Calculations on In substituting for Mn in MnCl2 (Ccce) (1 in 8) with PBE+D3(BJ) yield a computed maximum gap around the Fermi energy of 0.904 eV and a computed electronic gap between occupied and empty levels of 0.000 eV.
With DFT-PBE, we obtain for a neutral missing N atom (next to 2 Al, 1 In and 3 Sc) in InAlSc4N6 (C2/m) (24-atom cell) a computed maximum gap around the Fermi energy of 0.546 eV and a computed electronic gap between occupied and empty levels of 0.000 eV.
With DFT-HSE06, we obtain for a neutral missing Ca atom (site 1 of 3) in rhombohedral alite (Ca3SiO5) (27-atom cell) a computed maximum gap around the Fermi energy of 3.426 eV, a computed electronic gap between occupied and empty levels of 0.867 eV, a net spin magnetisation per cell of 2 Bohr magnetons and a largest single-site spin moment (m_max) of 0.790 Bohr magnetons.
With vdW-DF-cx, we obtain for a neutral Cd vacancy in CdZn2Se3 (P63mc) (48-atom cell) a computed maximum gap around the Fermi energy of 1.098 eV and a computed electronic gap between occupied and empty levels of 0.000 eV.
Calculations on a substitutional P impurity in trigonal Se (P3_221) (1 in 27) with rev-vdW-DF2 yield a computed maximum gap around the Fermi energy of 0.345 eV and a computed electronic gap between occupied and empty levels of 0.000 eV. Experimentally, undoped Se (grey (trigonal), P3121) has a band gap of 1.8 eV.
Calculations on a neutral missing Y atom in M'-type TaYO4 (24-atom cell) with HSE06@PBE yield a computed maximum gap around the Fermi energy of 3.408 eV, a computed electronic gap between occupied and empty levels of 0.966 eV, a net spin magnetisation per cell of 3 Bohr magnetons and a largest single-site spin moment (m_max) of 0.311 Bohr magnetons. In the lab, undoped TaYO4 (P2/c) shows a band gap of 5.1 eV (powder, absorption edge and luminescence excitation).
With PBE0@PBE, we obtain for a neutral O interstitial in ZnO (F-43m) (32-atom cell) a computed maximum gap around the Fermi energy of 3.003 eV and a computed electronic gap between occupied and empty levels of 3.003 eV. Experiment gives undoped ZnO (zinc blende, F-43m) a band gap of 3.27 eV.
With DFT-HSE06, we obtain for orthorhombic BaSi2 (Pnma) a computed maximum gap around the Fermi energy of 1.342 eV and a computed electronic gap between occupied and empty levels of 1.342 eV. In experiments on it, the band gap is 1.24 eV (diffuse reflectance).
Calculations on a neutral missing P atom (site 1 of 2) in α-CdP2 (24-atom cell) with DFT-PBE (remark: doubtful: the moment doesn't fit the electron count, so bands are partly filled on this k-mesh) yield a computed maximum gap around the Fermi energy of 0.552 eV and a computed electronic gap between occupied and empty levels of 0.000 eV. As measured, undoped CdP2 (phase not stated) has a band gap of 2.02 eV.
With HSEsol, we obtain for Cu2SO4 (Fddd) a computed maximum gap around the Fermi energy of 2.977 eV and a computed electronic gap between occupied and empty levels of 2.977 eV.
With DFT (LDA), we obtain for Hg substituting for Ga in Al2GaN3 (Cmc2_1) (1 in 4) (remark: doubtful) a computed maximum gap around the Fermi energy of 2.033 eV. In the lab, Al2GaN3 (alloy, P63mc) shows a band gap of 4.87 eV (film, optical transmittance and reflectance).
Calculations on a neutral native Zn interstitial in ordered Mg0.5Zn0.5Se (P3m1) (36-atom cell) with DFT-HSE06 yield a computed maximum gap around the Fermi energy of 1.326 eV and a computed electronic gap between occupied and empty levels of 1.304 eV.